Li2TiWO6 (R3) by PBE => min. optical phonon freq. at Γ (imag. as negative) 149.0 cm^-1
MnFeNi6 (Fm-3m), -0.75% biaxial strain parallel to (001) by PBEsol => mean atomic volume 11 Å3/atom
RbNaLi2O2 (Pmn21), +2.4% uniaxial strain along [001] by PBE+D4 => calculated E_g^dir 1.644 eV
BiSbSe3 (Cm) by PBE+D3(BJ) => E_f -0.3 eV per atom
NiAs-type palladium antimonide by PBEsol => in-plane ρλ product 10.04 10⁻¹⁶ Ω m², product of resistivity and electron mean free path along the c direction 10.34 10⁻¹⁶ Ω m²
vacancy-ordered double perovskite cesium hexachlorostannate(IV) by WC => mean atomic volume 31 Å3/atom; vs lab value: volume = 30.77 Å³/atom (diffraction)
B2 ruthenium aluminide (Pm-3m), -0.75% biaxial strain parallel to (111) by WC+SOC => mean density of states in a window of roughly ±0.2 eV centred on E_F 0.759 states/eV per atom, Fermi velocity averaged over the Fermi surface 5.658 10⁵ m/s
CSi3 (P3m1) by LDA => transverse sound velocity v_t of the polycrystalline aggregate 4.731 km/s, elastic Debye temperature θ_D 647.5 K
PbSrTi2O6 (I-42m) by MACE-MPA-0 (machine-learned potential) => mean atomic volume 12 Å3/atom
tungsten mononitride (P6_3mc), +3% biaxial strain parallel to (0001) by PBEsol => mean density of states in a window of roughly ±0.2 eV centred on E_F 0.743 states/eV per atom, Fermi velocity averaged over the Fermi surface 3.552 10⁵ m/s, ΔE vs. the undeformed cell 27.02 meV/atom, half-trace of the in-plane stress tensor (compression negative) 11.70 GPa
NbSnTe4 (P3m1) by rVV10 => mean density of states in a window of roughly ±0.2 eV centred on E_F 0.886 states/eV per atom
Sn6C5Ge (P3m1) by r2SCAN+rVV10 (remark: doubtful: it includes the strain energy of another functional's geometry) => E_f 0.7 eV per atom
RuCo3Si8 (C2/m) by GFN1-xTB (tight binding) => mean atomic volume 14 Å3/atom
Mg2GeSnN4 (Pc) by HSE06@PBE => calculated E_g^dir 2.806 eV
WPBr, 2D form by HSE06 (remark: doubtful) => IP 6.5 eV
HfSiC2 (P3m1), +1% uniaxial strain along [0001] by PBE => m_h* (harmonic average over directions) 0.680 m0
WO3 (Pm-3m), +1% biaxial strain in the (110) plane by CHGNet 0.3.0 (machine-learned potential) => ΔE vs. the undeformed cell 3.143 meV/atom, half-trace of the in-plane stress tensor (compression negative) 3.543 GPa
Sr2ScNbO6 (P4/mmm) by WC => m_h* (harmonic average over directions) 1.408 m0
Pb2Ge3C5 (C2) by LAK => calculated E_g^dir 1.358 eV
rock-salt CaS (Fm-3m), at 2 GPa by GW (G₀W₀@LDA) => calculated E_g^dir 5.011 eV; vs lab value: CaS (NaCl structure, Fm-3m) at ambient pressure: smallest direct gap = 5.34 eV (2 K, at X)
KLaSn2O6 (P4/mmm) by PBEsol => elastic modulus C33 301.1 GPa, elastic modulus C44 76.67 GPa, Voigt-Reuss-Hill Poisson ratio ν_VRH 0.265, longitudinal sound speed in the polycrystalline material 6.572 km/s, transverse sound velocity v_t of the polycrystalline aggregate 3.719 km/s, elastic Debye temperature θ_D 518.4 K
ordered Hf0.25Zr0.75Si2 (C222) by PET-MAD-S 1.6 (machine-learned potential) => mean atomic volume 16 Å3/atom
Au2CuSn3 (P63/mcm) by PET-MAD-S 1.6 (machine-learned potential) => Voigt–Reuss–Hill shear modulus 15.09 GPa, aggregate Young's modulus Y (VRH) 42.66 GPa, elastic modulus C11 94.51 GPa, elastic modulus C12 82.62 GPa, elastic modulus C13 59.54 GPa, elastic modulus C33 149.2 GPa
zincblende cadmium(II) sulfide by PET-OMat-S (machine-learned potential) => Voigt–Reuss–Hill shear modulus 18.35 GPa, aggregate Young's modulus Y (VRH) 49.40 GPa, elastic modulus C11 67.61 GPa, elastic modulus C12 46.46 GPa, elastic modulus C44 26.53 GPa, Voigt-Reuss-Hill Poisson ratio ν_VRH 0.346; vs lab value: CdS (P63mc): Young's modulus = 42 GPa, Poisson's ratio = 0.364 (isotropic average of measured elastic constants); CdS (hexagonal, P63mc): shear modulus = 15 GPa (293 K, polycrystal average from single-crystal data)
WMo3S2Se6 (Cm), -4.5% biaxial strain parallel to (100) by PET-MAD-S 1.6+D3(BJ) (machine-learned potential) => mean atomic volume 19 Å3/atom
hexagonal-diamond Ge (P63/mmc) by GFN1-xTB (tight binding) (remark: without LO-TO splitting) => maximum zone-center phonon frequency (no LO-TO splitting) 232 cm^-1; vs lab value: highest zone-centre phonon = 299 cm⁻¹ (4-layer polytype, powder, Raman)
Sc2InN3 (Immm), uniaxial strain ε = -3.6% along [100] by PBE => m_h* (harmonic average over directions) 0.548 m0, ΔE vs. the undeformed cell 17.47 meV/atom, σ (uniaxial, tension positive) -13.29 GPa
ordered Sn0.125Si0.875C (Pm), [010]–[100] shear strain: +1.5% by LDA => calculated E_g^dir 1.705 eV
Ir2Ni2SiGe3 (Pm), at 12 GPa by AM05 (remark: doubtful: the k-mesh, or the interpolation on it, may be too coarse) => mean density of states in a window of roughly ±0.2 eV centred on E_F 0.353 states/eV per atom
CaCdF4 (P4/mmm) by LDA => E_f -3.3 eV per atom
LiAgO (F-43m) by MS2 (remark: without LO-TO splitting) => maximum zone-center phonon frequency (no LO-TO splitting) 261 cm^-1
Ti7Nb (Im-3m) by PET-MAD-S 1.6 (machine-learned potential) => min. optical phonon freq. at Γ (imag. as negative) -138.7 cm^-1